Simulation summary

When Ca2Mg2SeS3 (Amm2, no. 38) is calculated with DFT-LDA, the ΔHf is -1.80 eV per atom.
We ran PET-OMat-S (machine-learned potential) on K2Mg2SbBi (P4mm) and found that its incompressibility is 20 GPa.
When CuAlSSe (I2_12_12_1, no. 24) is calculated with r2SCAN+D3(BJ)-ATM+SOC (remark: doubtful: it includes the strain energy of another functional's geometry), the ΔHf is -0.87 eV per atom.
When rock-salt vanadium(IV) carbide (Fm-3m, no. 225) is calculated with PBEsol+DMFT, the largest paramagnetic-state d-shell local moment at long times is 0.126 μB, the maximum equal-time d-shell moment is 1.723 μB and the quasi-particle mass in units of the bare band mass is 1.181.
As measured, unstrained La2O3 (P-3m1) has a highest zone-centre phonon of 408 cm⁻¹ (single crystal, Raman spectroscopy). We ran DFT (PBEsol) on hexagonal La2O3 (P-3m1) (+0.8% biaxial strain in the (10-10) plane) (remark: without LO-TO splitting) and found that its ω_max(Γ) is 436 cm⁻¹.
We ran hybrid DFT (HSE06) on TiNbGaAl (Pmmm, no. 47) (+1% equibiaxial strain in (100)) (remark: without LO-TO splitting) and found that its ω_max(Γ) is 326 cm⁻¹.
When Zr3InN (Pmmm, no. 47) is calculated with WC, the V/N is 18.4 Å3/atom.
When Se2Br (C2/m, no. 12) is calculated with PET-MAD-S 1.6+D3(BJ) (machine-learned potential) (remark: without LO-TO splitting), the ω_max(Γ) is 245 cm⁻¹.